First-principles data

- Ge₂N₂O (Cmc2₁, #36), ε_biax = +0.8% in the (001) plane: r²SCAN unit-cell edge length a 9.405 angstrom, lattice parameter b 5.821 angstrom, lattice constant c 5.115 angstrom, mass density 4.489 g/cm^3, mean nearest-neighbour distance 1.786 angstrom, minimum distance from Ge to its nearest neighbors 1.761 angstrom; vs experiment: Ge2N2O (Cmc21): a = 9.312, b = 5.755, c = 5.105 Å (time-of-flight neutron diffraction, on the paper's own axes)
- CdHgTe₃Zn (Cm, #8): r²SCAN unit-cell edge length a 15.03 angstrom, lattice parameter b 4.522 angstrom, lattice constant c 6.432 angstrom, mass density 6.398 g/cm^3, mean nearest-neighbour distance 2.713 angstrom, β (conventional cell) 115.3 degrees
- o-HfO₂ (Pca2₁, #29), ε_biax = -2% in the (001) plane: r²SCAN unit-cell edge length a 5.142 angstrom, lattice parameter b 4.930 angstrom, lattice constant c 5.125 angstrom, mass density 10.76 g/cm^3, mean nearest-neighbour distance 2.044 angstrom, minimum distance from Hf to its nearest neighbors 2.013 angstrom; vs experiment: unstrained HfO2 (tetragonal, P42/nmc): density = 10010 kg/m³
- CoITe (Pmmn, #59), uniaxial [100] strain of +2.4%: r²SCAN+rVV10 unit-cell edge length a 3.862 angstrom, lattice parameter b 5.038 angstrom, lattice constant c 8.170 angstrom, mass density 6.548 g/cm^3, mean nearest-neighbour distance 2.569 angstrom, minimum distance from I to its nearest neighbors 2.608 angstrom
- NbNi₂TiZn₂ (P-3m1, #164), uniaxial [1-100] strain of +2%: r²SCAN unit-cell edge length a 4.310 angstrom, lattice constant c 5.098 angstrom, mass density 7.985 g/cm^3, mean nearest-neighbour distance 2.488 angstrom, minimum distance from Ti to its nearest neighbors 2.549 angstrom, distance from Ti to its farthest first-shell neighbor 2.835 angstrom
- Bi₂CaHfO₆ (R3, #146), ε_biax = -3.6% in the (0001) plane: HSE unit-cell edge length a 5.717 angstrom, lattice constant c 15.38 angstrom, mass density 8.385 g/cm^3, mean nearest-neighbour distance 2.139 angstrom, minimum distance from Bi to its nearest neighbors 2.241 angstrom, distance from Bi to its farthest first-shell neighbor 2.529 angstrom
- V2TiSiC4 (P3m1): r²SCAN unit-cell edge length a 3.178 angstrom, lattice constant c 10.53 angstrom, mass density 4.072 g/cm^3, mean nearest-neighbour distance 1.912 angstrom, minimum distance from V to its nearest neighbors 1.847 angstrom, distance from V to its farthest first-shell neighbor 2.036 angstrom
- As₄SiSnZn₂ (I-42m, #121), external pressure of 1 GPa: HSE unit-cell edge length a 5.683 angstrom, lattice constant c 11.45 angstrom, mass density 5.187 g/cm^3, mean nearest-neighbour distance 2.418 angstrom, minimum distance from Zn to its nearest neighbors 2.445 angstrom, distance from Zn to its farthest first-shell neighbor 2.445 angstrom